Computed values

According to r²SCAN, EuCuIn$_{4}$ (Cmcm, orthorhombic) has an average volume per atom of 23.5 Å³ per atom. As measured, it has a volume of 23.38 Å³/atom (diffraction).
According to r²SCAN, CaAgWReO8 (P2/c) has an average volume per atom of 13.4 Å³ per atom.
At the r²SCAN level, Ca5SnBr4 (I4/m) shows an average volume per atom of 29.0 Å³ per atom.
At the r²SCAN level, KPrCdS$_{3}$ (R3m, rhombohedral) shows an average volume per atom of 27.4 Å³ per atom.
According to HSE, Mg7ZnO8 (Fm-3m) has an average volume per atom of 9.3 Å³ per atom.
According to r²SCAN, YTc$_{2}$ (Pbcm, orthorhombic) has an average volume per atom of 18.4 Å³ per atom. When YTc2 (P63/mmc) is measured, the volume is 18.43 Å³/atom (diffraction).
According to r²SCAN, Ni$_{6}$Pd (R$\bar{3}$, rhombohedral) has an average volume per atom of 11.2 Å³ per atom.
At the r²SCAN level, ScPt$_{2}$Sn (Fm$\bar{3}$m, cubic) shows an average volume per atom of 17.7 Å³ per atom. As measured, it has a volume of 17.28 Å³/atom (diffraction).
At the r2SCANh level, Cs7Li4TlTa4O16 (P1) shows an average volume per atom of 20.2 Å³ per atom.
At the r²SCAN level, Ti$_{4}$Ta$_{4}$C$_{5}$N$_{3}$ (R$\bar{3}$m, rhombohedral) shows an average volume per atom of 10.4 Å³ per atom.
At the r2SCAN+rVV10 level, α-Mg$_{3}$Bi$_{2}$ (P$\bar{3}$m1, trigonal) shows an average volume per atom of 27.6 Å³ per atom.
At the r²SCAN level, YTh$_{3}$C$_{2}$As$_{2}$ (R$\bar{3}$m, rhombohedral) shows an average volume per atom of 22.5 Å³ per atom.